Simulation summary

NiCr<sub>2</sub>O<sub>7</sub> (space group P6<sub>3</sub>/m) was studied in r²SCAN+U, where its bulk elastic modulus equals 28 GPa.
Within r²SCAN+rVV10, BaGe<sub>2</sub>PN<sub>5</sub> (space group P2<sub>1</sub>2<sub>1</sub>2<sub>1</sub>) is found to have a bulk elastic modulus of 87 GPa.
MnFe<sub>2</sub> (space group Fd-3m) was studied in r2SCAN, where its bulk elastic modulus equals 123 GPa.
Experiment gives CaC6 (R-3m) a bulk modulus of 119 GPa (rhombohedral, 300 K, synchrotron x-ray diffraction in diamond-anvil cell). CaC<sub>6</sub> (space group R-3m) was studied in r2SCAN, where its bulk elastic modulus equals 170 GPa.
Co<sub>6</sub>Al<sub>5</sub>Ge (space group Cmmm) was studied in r2SCAN, where its bulk elastic modulus equals 186 GPa.
Within r2SCAN, Ti<sub>4</sub>Be<sub>5</sub>Si<sub>3</sub> (space group P2/m) is found to have a bulk elastic modulus of 155 GPa.
LiMnScTi<sub>3</sub>O<sub>8</sub> (space group R3m) was studied in r2SCAN, where its bulk elastic modulus equals 147 GPa.
Within r2SCAN, HfZrO<sub>4</sub> (space group P-1) is found to have a bulk elastic modulus of 198 GPa.